DFT (PBEsol) run on GeSc2Se2Te2 in Imm2 finished: cell volume per atom = 25.3 A^3/atom
DFT (PBE) run on Ca3LaSn2 in P-3m1 (remark: doubtful: the cell and its end members may not have kept one structure) finished: excess enthalpy over a mechanical mixture of P63/mmc La2Sn and P63/mmc Ca2Sn = 22.71 meV/atom
r2SCAN+D4 run on rhombohedral Sb2Te3 in R-3m, rhombohedral, nanosheet, number of layers: 2 finished: CBM effective mass = 0.10 m₀
rev-vdW-DF2 run on SnPtSSe3 in Pm, monoclinic, nanosheet, 1-layer slab finished: heat of formation = -0.31 eV atom⁻¹
PW91 run on BiS2 in C2/m, monoclinic, (001) slab, slab thickness = 4.4 Å finished: surface energy = 0.11 J m-2
DFT (PBEsol) run on ordered Na0.5Li0.5MnO2 in Pmm2, orthorhombic, Ni_Mn (site 2 of 2), dopant: Ni, 12.5% finished: total magnetization of the cell = 27 μB, maximum local spin moment = 3.589 μB
HSE06 hybrid DFT run on ordered SnS0.5Te0.5 in Cm, monoclinic, (010) slab, slab thickness = 8.5 Å finished: ionization potential (IP) = 4.75 eV
DFT (PBE) run on HfC, slab cut parallel to the (001) plane, with a thickness of about 12 Å finished: unit cell dimension a = 3.286 Å, mean distance to the closest neighbouring atom = 2.280 Å, out-of-plane distance between the outermost atoms = 9.333 Å
HSE06 hybrid DFT run on C in Fd-3m, cubic, (110) slab, 11.4-Å-thick slab passivated with hydrogen finished: EA = 0.93 eV
DFT-LDA run on zinc-blende BP in F-43m, S substituting for P, 1 in 27 finished: theoretical largest gap near EF = 1.087 eV, theoretical HOMO-LUMO energy gap ΔEHL = 0.000 eV; vs lab value: undoped BP (F-43m): band gap 2.0 eV (300 K)
vdW-DF-C09 run on AlN, (11-20) slab, slab thickness = 9.4 Å finished: surface energy = 2.80 J m-2
r2SCAN meta-GGA run on Cr3Co3Ir2 in P-6m2, hexagonal, Mo_Co, 1 out of 9 (remark: doubtful: the average over energy may be far from the value at the Fermi level itself, and can even change the other way) finished: mean density of states in a window of roughly ±0.4 eV centred on EF = 1.065 states/eV per atom